Simulation summary

ZnSnAsP in I212121
functional: DFT-HSE06
lattice thermal conductivity along a at 300 K by the Boltzmann equation in HSE06: 22.02 W/(m K)
lattice thermal conductivity along b at 300 K by the Boltzmann equation in HSE06: 23.41 W/(m K)
lattice thermal conductivity along c at 300 K by the Boltzmann equation in HSE06: 21.95 W/(m K)
free path beyond which half of the heat is carried at 300 K by the Boltzmann equation in HSE06: 616.0 nm
mean lattice thermal conductivity with one isotope of each element at 300 K by the Boltzmann equation in HSE06: 23.21 W/(m K)
share of the heat-carrying phonons' scattering that is by four-phonon collisions at 300 K by the Boltzmann equation in HSE06: 9.0 %
experiment: ZnSnAsP (alloy, I-42d): thermal conductivity = 2.3 W/(m K) (300 K, flash thermal diffusivity)

titanium orthosilicate (TiSiO4) in Cmmm
functional: DFT-HSE06
lattice thermal conductivity along a at 300 K by the Boltzmann equation in HSE06: 23.05 W/(m K)
lattice thermal conductivity along b at 300 K by the Boltzmann equation in HSE06: 19.44 W/(m K)
lattice thermal conductivity along c at 300 K by the Boltzmann equation in HSE06: 35.65 W/(m K)
free path beyond which half of the heat is carried at 300 K by the Boltzmann equation in HSE06: 31.8 nm
mean lattice thermal conductivity with one isotope of each element at 300 K by the Boltzmann equation in HSE06: 26.27 W/(m K)
share of the heat-carrying phonons' scattering that is by four-phonon collisions at 300 K by the Boltzmann equation in HSE06: 6.0 %